{"formula": "vanadium iridium phosphide (VIrP)", "sg": "No. 62", "xc": "r2SCAN meta-GGA", "computed min. direct gap [eV]": 0.39}
{"formula": "Ba2CoMnO6", "sg": "P2/c", "xc": "r2SCAN+U", "computed min. direct gap [eV]": 1.77}
{"formula": "LiTiRhSn", "sg": "F-43m", "xc": "HSE06 hybrid DFT", "computed min. direct gap [eV]": 2.08}
{"formula": "PtRhTe2I2", "sg": "C2/m", "xc": "HSE06 hybrid DFT", "computed min. direct gap [eV]": 1.04}
{"formula": "KB2PO6", "sg": "No. 43", "xc": "HSE06 hybrid DFT", "computed min. direct gap [eV]": 8.68}
{"formula": "calcium copper sulfide (CaCu2S2)", "sg": "No. 164", "xc": "HSEsol", "computed min. direct gap [eV]": 2.42, "density [g/cm^3]": 4.57, "signed distance to the hull of all other phases (positive above) [meV atom⁻¹]": -30}
{"formula": "CsAuTe", "sg": "I4/mmm", "xc": "HSEsol", "computed min. direct gap [eV]": 2.30, "density [g/cm^3]": 5.10, "signed distance to the hull of all other phases (positive above) [meV atom⁻¹]": 90}
{"formula": "KDP", "sg": "No. 43", "xc": "HSE06 hybrid DFT", "computed min. direct gap [eV]": 7.56, "experimental value": "KH2PO4 (tetragonal paraelectric, I-42d): band gap = 7.6 eV"}
{"formula": "NaBr2", "sg": "C2/m", "xc": "HSE06 hybrid DFT", "computed min. direct gap [eV]": 2.99}
{"formula": "Mg3ZnSe4", "sg": "I-42m", "xc": "HSEsol", "computed min. direct gap [eV]": 3.23, "density [g/cm^3]": 3.78, "signed distance to the hull of all other phases (positive above) [meV atom⁻¹]": 32}
{"formula": "cesium praseodymium molybdenum oxide (CsPrMo2O8)", "sg": "No. 49", "xc": "HSE06 hybrid DFT", "remark": "4f levels left out", "computed min. direct gap [eV]": 5.29}
{"formula": "Ca2BN2F", "sg": "No. 166", "xc": "r2SCAN meta-GGA", "computed min. direct gap [eV]": 3.40}
{"formula": "Bi2TeS2", "sg": "No. 160", "xc": "HSE06 hybrid DFT", "computed min. direct gap [eV]": 1.21}
{"formula": "CsBCl4", "sg": "No. 137", "xc": "HSE06 hybrid DFT", "computed min. direct gap [eV]": 6.76}
{"formula": "CuPN2", "sg": "No. 166", "xc": "r2SCANh", "computed min. direct gap [eV]": 1.82, "density [g/cm^3]": 5.73, "signed distance to the hull of all other phases (positive above) [meV atom⁻¹]": 175}
{"formula": "hexagonal Na3Bi", "sg": "P63/mmc", "xc": "HSE06 hybrid DFT", "computed min. direct gap [eV]": 0.22, "density [g/cm^3]": 3.75, "signed distance to the hull of all other phases (positive above) [meV atom⁻¹]": -239, "experimental value": "density = 3.7 g/cm³; Na3Bi (P63/mmc): band gap = 0.36 eV (film, 1 layer, 5 K, scanning tunnelling spectroscopy)"}